Calculated properties

According to r2SCAN meta-GGA, orthorhombic SnGaTi (space group Fddd) (remark: the magnetic order is undecided) has a largest atomic magnetic moment of 0.60 μB, a J$_s$ of 0.15 T, an absolute DOS spin polarization at E$_F$ of 28 % and an energy change from FM to the most stable non-FM ordering of 1 meV per magnetic atom.
At the r2SCAN meta-GGA level, hexagonal AlCr$_2$NbC$_2$ (space group P6$_3$/mmc) shows a largest atomic magnetic moment of 1.82 μB, a J$_s$ of 0.63 T, an absolute DOS spin polarization at E$_F$ of 4 % and an energy change from FM to the most stable non-FM ordering of 37 meV per magnetic atom.
At the r2SCAN+rVV10 level, orthorhombic Ni$_2$SeS (space group Pmma) shows a largest atomic magnetic moment of 1.22 μB and a J$_s$ of 0.00 T.
At the r2SCAN meta-GGA level, triclinic Fe$_5$Cd$_4$CsS$_{12}$ (space group P1) shows a largest atomic magnetic moment of 3.52 μB, a J$_s$ of 0.00 T and an energy change from FM to the most stable non-FM ordering of -332 meV per magnetic atom.
According to r2SCAN+U, Ni3Fe6TeO15 (space group R32) has a largest atomic magnetic moment of 3.90 μB, a J$_s$ of 0.00 T and an energy change from FM to the most stable non-FM ordering of -171 meV per magnetic atom.
Experiment gives V5S8 (C2/m) an ordered moment of 1.5 μB (for V, neutron diffraction). At the r2SCAN meta-GGA level, monoclinic V$_5$S$_8$ (space group C2/m) shows a largest atomic magnetic moment of 1.77 μB, a J$_s$ of 0.00 T and an energy change from FM to the most stable non-FM ordering of -3 meV per magnetic atom.
According to r2SCAN+rVV10, monoclinic RuBiO$_5$ (space group C2/c) has a largest atomic magnetic moment of 0.33 μB, a J$_s$ of 0.00 T and an energy change from FM to the most stable non-FM ordering of -7 meV per magnetic atom.
At the r2SCAN meta-GGA level, Gd3Lu5O12 (space group R-3) (remark: the magnetic order is undecided) shows a largest atomic magnetic moment of 6.84 μB, a J$_s$ of 0.00 T and an energy change from FM to the most stable non-FM ordering of -2.4 meV per magnetic atom.
According to r2SCAN meta-GGA, InMo3N5 (space group Pmm2) has a largest atomic magnetic moment of 0.16 μB, a J$_s$ of 0.01 T, an absolute DOS spin polarization at E$_F$ of 24 % and an energy change from FM to the most stable non-FM ordering of -5 meV per magnetic atom.
At the r2SCAN meta-GGA level, tetragonal Nb$_2$Fe$_2$La$_2$Ca$_3$As$_2$N$_6$S (space group I4/mmm) shows a largest atomic magnetic moment of 2.88 μB, a J$_s$ of 0.00 T, an absolute DOS spin polarization at E$_F$ of 0.00 % and an energy change from FM to the most stable non-FM ordering of -333 meV per magnetic atom.
At the r2SCAN+U level, monoclinic Hf$_2$FeCuO$_6$ (space group Pc) shows a largest atomic magnetic moment of 3.85 μB, a J$_s$ of 0.00 T, an absolute DOS spin polarization at E$_F$ of 0.00 % and an energy change from FM to the most stable non-FM ordering of -156 meV per magnetic atom.
At the r2SCAN meta-GGA level, hexagonal VTlF$_3$ (space group P6$_3$mc) shows a largest atomic magnetic moment of 2.16 μB, a J$_s$ of 0.00 T and an energy change from FM to the most stable non-FM ordering of -117 meV per magnetic atom.
According to r2SCAN+U, rhombohedral W$_4$V$_3$Mn$_8$MgO$_{24}$ (space group R3) (remark: the magnetic order is undecided) has a largest atomic magnetic moment of 4.14 μB and a J$_s$ of 0.03 T.
At the r2SCAN+U level, Mg2MnVO4 (space group Pmma) shows a largest atomic magnetic moment of 4.14 μB, a J$_s$ of 0.00 T and an energy change from FM to the most stable non-FM ordering of -150.1 meV per magnetic atom.
According to HSE06 hybrid DFT, triclinic Mn$_2$GaAlAs$_4$O$_{16}$ (space group P$\bar{1}$) has a largest atomic magnetic moment of 3.25 μB, a J$_s$ of 0.00 T and an energy change from FM to the most stable non-FM ordering of -2 meV per magnetic atom.
According to r2SCAN meta-GGA, CaRu2O5 (space group Pnma) (remark: the magnetic order is undecided) has a largest atomic magnetic moment of 0.63 μB, a J$_s$ of 0.00 T and an energy change from FM to the most stable non-FM ordering of -3 meV per magnetic atom.
At the r2SCAN meta-GGA level, monoclinic Ir$_2$Ag$_2$O$_5$ (space group P2/m) shows a largest atomic magnetic moment of 0.05 μB, a J$_s$ of 0.00 T and an absolute DOS spin polarization at E$_F$ of 1 %.
At the r2SCAN meta-GGA level, rhombohedral In$_5$Gd$_3$O$_{12}$ (space group R$\bar{3}$) (remark: the magnetic order is undecided) shows a largest atomic magnetic moment of 6.84 μB, a J$_s$ of 0.00 T and an energy change from FM to the most stable non-FM ordering of -2 meV per magnetic atom.
According to r2SCAN+rVV10, orthorhombic VNb$_2$S$_4$ (space group Pmma) has a largest atomic magnetic moment of 2.09 μB, a J$_s$ of 0.00 T and an energy change from FM to the most stable non-FM ordering of -181 meV per magnetic atom.
At the r2SCAN+U level, monoclinic PtCoBaO$_4$ (space group P2$_1$/m) shows a largest atomic magnetic moment of 2.60 μB, a J$_s$ of 0.00 T and an energy change from FM to the most stable non-FM ordering of -1 meV per magnetic atom.
At the r2SCAN+rVV10 level, CuMgNiCoSe4 (space group P-6m2) shows a largest atomic magnetic moment of 2.25 μB, a J$_s$ of 0.00 T, an absolute DOS spin polarization at E$_F$ of 0.00 % and an energy change from FM to the most stable non-FM ordering of -38 meV per magnetic atom.
According to r2SCAN meta-GGA, hexagonal CrTiAs (space group P$\bar{6}$2m) has a largest atomic magnetic moment of 2.55 μB, a J$_s$ of 0.55 T, an absolute DOS spin polarization at E$_F$ of 51 % and an energy change from FM to the most stable non-FM ordering of 39 meV per magnetic atom.
According to r2SCAN+rVV10, triclinic Bi$_2$Ni$_4$S (space group P1) (remark: the magnetic order is undecided) has a largest atomic magnetic moment of 0.84 μB, a J$_s$ of 0.15 T, an absolute DOS spin polarization at E$_F$ of 45 % and an energy change from FM to the most stable non-FM ordering of 0.0 meV per magnetic atom.
According to r2SCAN+U, SrTiO2 (space group R-3m) has a largest atomic magnetic moment of 1.25 μB, a J$_s$ of 0.00 T and an energy change from FM to the most stable non-FM ordering of -121 meV per magnetic atom.
According to r2SCAN meta-GGA, triclinic Au$_2$PtO$_5$ (space group P$\bar{1}$) (remark: the magnetic order is undecided) has a largest atomic magnetic moment of 0.07 μB, a J$_s$ of 0.00 T, an absolute DOS spin polarization at E$_F$ of 55 % and an energy change from FM to the most stable non-FM ordering of 2 meV per magnetic atom.
According to r2SCAN meta-GGA, orthorhombic FeMnHoSi$_2$ (space group Cccm) (remark: 4f moments left out) has a largest atomic magnetic moment of 2.36 μB, a J$_s$ of 0.00 T, an absolute DOS spin polarization at E$_F$ of 0.00 % and an energy change from FM to the most stable non-FM ordering of -12 meV per magnetic atom.
According to r2SCAN+U, Ca3TiO4 (space group P-1) (remark: the magnetic order is undecided) has a largest atomic magnetic moment of 1.31 μB, a J$_s$ of 0.08 T and an energy change from FM to the most stable non-FM ordering of -24 meV per magnetic atom.
At the r2SCAN+U level, triclinic VTi$_2$O$_4$ (space group P1) shows a largest atomic magnetic moment of 2.09 μB, a J$_s$ of 0.26 T and an energy change from FM to the most stable non-FM ordering of -83 meV per magnetic atom.
At the r2SCAN+U level, Mg10NbV5O16 (space group Cm) shows a largest atomic magnetic moment of 2.13 μB and a J$_s$ of 0.00 T.
According to r2SCAN meta-GGA, tetragonal MoPdBa$_2$Te$_4$ (space group P4$_2$/mcm) has a largest atomic magnetic moment of 1.51 μB, a J$_s$ of 0.09 T, an absolute DOS spin polarization at E$_F$ of 68 % and an energy change from FM to the most stable non-FM ordering of 24 meV per magnetic atom.
At the r2SCAN+rVV10 level, rhombohedral Ti$_2$Se$_5$ (space group R$\bar{3}$m) (remark: the magnetic order is undecided) shows a largest atomic magnetic moment of 0.07 μB, a J$_s$ of 0.01 T, an absolute DOS spin polarization at E$_F$ of 1 % and an energy change from FM to the most stable non-FM ordering of 0.0 meV per magnetic atom.
According to r2SCAN+rVV10, LaBiRuO5 (space group Imm2) has a largest atomic magnetic moment of 0.87 μB and a J$_s$ of 0.00 T.